DFT results

[GLLB-SC] monoclinic ordered Ga0.25Al0.75N (C2/m, #12), -1% biaxial strain in the (001) plane: theoretical smallest direct gap = 5.958 eV; vs expt.: Ga0.25Al0.75N (alloy, wurtzite, P63mc): band gap = 5.25 eV (film, 300 K, deep-UV photoluminescence)
[r2SCAN+SOC] tetragonal Sn2InAg (P4/mmm, #123), +6.75% shear strain between [100] and [001] (remark: doubtful): energy relative to the unstrained cell = 1.359 meV/atom
[HSE] Zn3Hg2Te5 (R3m), on the lattice of Cd3Hg2Te5: theoretical smallest direct gap = 0.546 eV
[r²SCAN] orthorhombic TlRb2NO4 (Imm2, #44): formation energy = -0.9 eV per atom
[DFT-LDA] orthorhombic Cu4BaAs2 (Cmmm, #65), at 10 GPa: density of states within about 0.2 eV of the Fermi level = 0.354 states/eV per atom
[GGA-PBEsol] rhombohedral MnCaSi2O6 (R-3, #148): magnetic moment = 0.5 μB per atom
[PET-MAD-S 1.6 (machine-learned potential)] monoclinic CoZr2Si2 (C2/m, #12), +1.6% uniaxial strain along [010] (remark: without LO-TO splitting): highest zone-center phonon = 402 cm⁻¹
[GGA-PBEsol] orthorhombic AlMo3NbTi (Amm2, #38): lowest optical phonon at the zone centre (negative if imaginary) = 81.57 cm⁻¹
[MS-PBEl] tetragonal Al4CuIr (I422, #97): volume = 15 Å³ per atom
[rVV10] WMo3S6Te2 (P3m1), -1.2% biaxial strain in the (0001) plane: energy relative to the unstrained cell = 4.188 meV/atom, mean in-plane stress, positive in tension = -2.796 GPa
[RPA@r2SCAN] Ir5Ni (P4/mmm) (remark: doubtful: it includes the strain energy of another functional's geometry): formation energy = 0.0 eV per atom
[rVV10] rhombohedral Cu2TeI6 (R-3, #148): formation energy = -0.5 eV per atom
[HSE06+D3(BJ)] CuAlTe2 (Pm), at 0.5 GPa (remark: doubtful): volume = 24 Å³ per atom
[GGA-PBEsol] Cu2CdVS2Se2 (Fmm2): lowest optical phonon at the zone centre (negative if imaginary) = 50.46 cm⁻¹
[HSE] tetragonal IrCo3Nb4 (I4/mmm, #139), -1.5% uniaxial strain along [110]: theoretical band gap = 0.0 eV
[DFT-LDA] Ga2SeSTe (Cc): lowest optical phonon at the zone centre (negative if imaginary) = 47.24 cm⁻¹
[GGA-PBEsol] monoclinic ThAgLiK2O4 (Cm, #8): shear modulus (Hill average) = 16.89 GPa, Young's modulus (Hill average) = 45.19 GPa, Poisson's ratio (Hill average) = 0.338, longitudinal speed of sound in a polycrystal = 3.548 km/s, transverse speed of sound in a polycrystal = 1.756 km/s
[r2SCAN+D3(BJ)-ATM] tetragonal barium dioxide, +0.75% uniaxial strain along [001]: lowest optical phonon at the zone centre (negative if imaginary) = 171.4 cm⁻¹, mean electronic relative permittivity = 3.354, long-wavelength refractive index (mean over directions) = 1.831, birefringence (extraordinary less ordinary index) = 0.062; vs expt.: unstrained BaO2 (I4/mmm): refractive index = 1.775 (at 589 nm, middle principal value)
[HSE] tetragonal ZnZr2ScN (P4/mmm, #123): density of states within about 0.2 eV of the Fermi level = 0.341 states/eV per atom, shear modulus (Hill average) = 98.24 GPa, Young's modulus (Hill average) = 238.7 GPa, elastic constant C11 = 309.3 GPa, elastic constant C12 = 72.67 GPa, elastic constant C13 = 60.45 GPa
[GGA-PBEsol] B2Al3P2As3 (R3m): lowest optical phonon at the zone centre (negative if imaginary) = 54.55 cm⁻¹, mean lattice thermal conductivity at 300 K = 19.52 W/(m K), lattice thermal conductivity across the c axis at 300 K = 23.30 W/(m K), mean lattice thermal conductivity at 300 K with a single isotope of each element = 19.63 W/(m K)
[r²SCAN] NiSnSb (R-3m): resistivity from phonons at 300 K (in the basal plane) = 20.01 μΩ cm, resistivity from phonons at 300 K (along c) = 15.96 μΩ cm, electron-phonon coupling constant λ = 0.461, electrons' mean free path at 300 K = 7.012 nm
[rev-vdW-DF2] cubic Ga2Ge2O7 (Fd-3m, #227) (remark: doubtful: it includes the strain energy of another functional's geometry): formation energy = -1.7 eV per atom
[PET-OMAD-S (machine-learned potential)] rhombohedral Ba2TlRbCl6 (R3, #146): formation energy = -2.1 eV per atom
[HSE] hexagonal TlYSSe (P-6m2, #187), -3.6% uniaxial strain along [0001]: theoretical band gap = 1.7 eV